## BiSbSe2Te (R3m), freestanding sheet, 3 monolayers
PBE+D3(BJ) results
E_vac − E_CBM: 4.76 eV

## Pb8TeSSe6 (P2/m)
GGA-PBE results
remark: doubtful
electron band mass: 0.13 m_e

## MgCd2PAs (P3m1), neutral Cd vacancy (next to 3 As, 3 Cd and 1 P), calculated in a cell of 30 atoms
LDA results
remark: doubtful
total spin magnetic moment of the cell: 0.000 Bohr magnetons

## Ga2Al3As4Sb (R3m)
GGA-PBEsol results
softest optical mode frequency at q = 0 (negative if unstable): 39.43 cm^-1

## MnFeTe2 (P-3m1), (11-20) face, 8.3 Å thin film
GGA-PBE results
net magnetization: 1.72 μ_B/atom

## WMoS2Se2 (P-6m2), neutral O interstitial, calculated in a cell of 24 atoms
PBE0@PBE results
computed largest gap near E_F: 1.882 eV
computed E_gap (HOMO-LUMO): 1.882 eV
observed: WMoS2Se2 (alloy, P63/mmc): optical gap = 1.74 eV (nanostructure, UV-Vis absorbance)

## In2SeS (Cm), freestanding sheet, thickness 1 layer
PBE+D3(BJ) results
mean distance to the closest neighbouring atom: 2.579 Å
separation of the outermost nuclei along the surface normal: 5.516 Å
lattice parameter a: 3.953 Å
lattice parameter b: 20.49 Å

## CrSBr (Pmmn), sheet, 1 layer
PBE+rVV10L+U results
net magnetization: 1.00 μ_B/atom

## ThHg2, (11-20) film, about 7 Å thick, with In for the outermost Hg
GGA-PBEsol results
electronic density of states near the Fermi level (within about 0.2 eV): 1.058 states/eV per atom

## rhombohedral lanthanum orthochromite, substitutional Fe on the Cr site, 1-in-6 replacement
GGA-PBE results
substitution energy: 1.81 eV

## Ga3PAs2 (Imm2)
PET-MAD-S 1.6 (machine-learned potential) results
atomic volume: 21.9 Å³/atom

## NiCuAlIn (I4/mmm)
GGA-PBE results
computed electronic band gap: 0.00 eV

## WMoSi4 (P2), substitutional Ga on the Si site (site 4 of 8), 1-in-24 replacement
PET-OMat-S (machine-learned potential) results
substitution energy: 0.27 eV

## Sr4As2O (I4/mmm), (1 0 0) face, 4.9 Å thin film
PBE+D4 results
remark: doubtful: it includes the strain energy of another functional's geometry
specific surface energy: 0.62 J/m^2

## Fe3Ge, (111) film, about 8 Å thick, with Ni for the outermost Fe
GGA-PBE results
workfunction: 4.72 eV

## Ga3BAs4 (P-43m), neutral H interstitial, 32-atom cell, from the pure elements
SevenNet-0 (machine-learned potential) results
defect formation energy: 0.41 eV

## Sn4PbS3Te2 (R3m)
GGA-PBE results
lattice parameter a: 4.315 Å
cell parameter along the c axis: 53.10 Å
density: 6.013 g/cm^3
mean distance to the closest neighbouring atom: 2.971 Å
minimum distance between any two atoms: 2.867 Å

## In2SbBi (P4mm), freestanding sheet, 2 monolayers
vdW-DF-cx results
energy of cleavage: 0.80 J/m^2

## Si2CGe (P-4m2), substitutional Bi on the Ge site, 25% Bi substitution
GGA-PBEsol results
lattice parameter a: 3.418 Å
cell parameter along the c axis: 5.296 Å
mean distance between the dopant and its 4 nearest neighbours: 2.640 Å
relative change in volume per atom: 3.780 %

## VTaC2 (R-3m), substitutional Ti on the Ta site, 1-in-7 replacement
MACE-MPA-0 (machine-learned potential) results
substitution energy: -0.92 eV

## CdSnSbBi (R3m)
PBE+D3(BJ) results
electronic density of states near the Fermi level (within about 0.2 eV): 0.172 states/eV per atom
average band velocity magnitude at E_F: 4.825 10⁵ m/s

## anatase titanium(IV) oxide, (1 0 0) face, 5.7 Å thin film
optB88-vdW results
ionization energy: 7.22 eV
observed: TiO2 (anatase, I41/amd): ionisation energy = 7.3 eV (valence band maximum relative to vacuum)

## Ca6N2AsP (Pmn21)
GGA-PBEsol results
density: 3.018 g/cm^3
mean distance to the closest neighbouring atom: 2.496 Å
lattice parameter a: 9.390 Å
lattice parameter b: 6.645 Å
cell parameter along the c axis: 6.603 Å
average distance from As to its 12 nearest neighbors: 3.333 Å

## yttrium orthoniobate (YNbO4) (P21)
GGA-PBEsol results
atomic volume: 11.8 Å³/atom
observed: YNbO4 (C2/c): volume = 12.22 Å³/atom (diffraction)

## InSi2VO8 (I-4m2), neutral vanadium-on-Si antisite defect (site 1 of 2), calculated in a cell of 36 atoms
PBE+U results
total spin magnetic moment of the cell: 1 Bohr magnetons
largest on-site spin moment: 0.728 Bohr magnetons

## HgZnTe2 (R3m), (11-20) face, 4.4 Å thin film
PBE+D3 results
ionization energy: 5.16 eV

## SrHfO3 (Pnma), Ta substituting for Hf, 25% Ta
r²SCAN results
remark: doubtful
total spin magnetic moment of the cell: 0.294 Bohr magnetons
largest on-site spin moment: 0.090 Bohr magnetons

## Sn2S3Se (Pmc21), sheet, 2 layers
PBE+D3(BJ) results
computed electronic band gap: 0.88 eV

## PbSnSSe (R3m), (11-20) face, 4.2 Å thin film
GGA-PBEsol results
specific surface energy: 0.23 J/m^2

## VNbO4 (Cmmm)
HSE results
largest on-site spin moment: 1.474 Bohr magnetons

## Na3BiO4 (P2/c)
HSE results
computed E_gap (HOMO-LUMO): 2.545 eV

## 4H-stannic sulfide, substitutional As on the S site (site 1 of 2), 1-in-16 replacement
vdW-DF results
remark: doubtful: it includes the strain energy of another functional's geometry
substitution energy: 2.10 eV